Simulation summary

| compound | symmetry | system | method | atomic volume [A^3/atom] | lab value |
|---|---|---|---|---|---|
| ScSi₂NbO₈ | No. 119 | - | GGA-PBE | 10.7 | - |
| CdSnO₃ | No. 12 | - | MACE-MPA-0 (machine-learned potential) | 13.9 | - |
| CdS | No. 186 | - | vdW-DF-cx | 24.9 | CdS (F-43m): volume 24.81 Å³/atom (diffraction) |
| HgZn2S3 | P63mc | - | GGA-PBE | 22.3 | - |
| La₂Sb | No. 139 | +0.8% biaxial strain in the (001) plane | GGA-PBEsol | 31.7 | unstrained La2Sb (I4/mmm): volume 32.32 Å³/atom (diffraction) |
| CdZn₉ | No. 38 | +1.5% biaxial strain in the (001) plane | GGA-PBEsol | 14.9 | - |
| ScSb₃STe₅ | No. 160 | - | PBE+D3(BJ) | 29.1 | - |
| NaO₃Cl | No. 11 | - | GGA-PBEsol | 13.9 | NaO3Cl (P21/c): volume 14.67 Å³/atom (diffraction) |
| B6N5Sb | R32 | - | rev-vdW-DF2 | 10.8 | - |
| ScGa₂Al₃N₆ | No. 8 | - | GGA-PBEsol | 11.3 | - |
| alpha-SnS | No. 62 | +3% biaxial strain in the (100) plane | rev-vdW-DF2 | 25.6 | unstrained SnS (Pnma): volume 24.19 Å³/atom (diffraction) |
| Cd₃ZnSe₄ | No. 215 | - | SevenNet-0 (machine-learned potential) | 28.3 | - |
| Hf₂TiC₂O | No. 139 | - | GGA-PBEsol | 11.5 | - |
| alpha-quartz SiO₂ | No. 154 | +1% biaxial strain in the (0001) plane | non-SCC DFTB (tight binding) | 12.5 | unstrained SiO2 (P3221): volume 12.54 Å³/atom (diffraction) |
| YTaSe4 | Cmc21 | at 1.5 GPa | GGA-PBE | 24.8 | - |
| WS₂ | No. 194 | -1.5% biaxial strain in the (0001) plane | PET-MAD-S 1.6+D3(BJ) (machine-learned potential) | 17.5 | unstrained WS2 (P63/mmc): volume 17.68 Å³/atom (diffraction) |
| TbNi₅Sn | No. 194 | - | GGA-PBE | 14.3 | - |
| KIF4 | I4/mcm | - | GGA-PBEsol | 19.1 | - |
| Sn₂SSe₃ | No. 156 | at 4.5 GPa | SevenNet-0+D3(BJ) (machine-learned potential) | 22.2 | - |
| Sc₂InGaSe₆ | No. 164 | - | MACE-MPA-0+D3(BJ) (machine-learned potential) | 25.6 | - |
| TaMoC₂ | No. 44 | - | SevenNet-0 (machine-learned potential) | 11.1 | - |
| W₂MoS₉ | No. 65 | - | PET-OMAD-S (machine-learned potential) | 27.0 | - |
| LiCo6P4 | P-6m2 | - | DFT-LDA | 10.6 | - |
| NaAuRe₂O₈ | No. 82 | - | r²SCAN | 13.9 | - |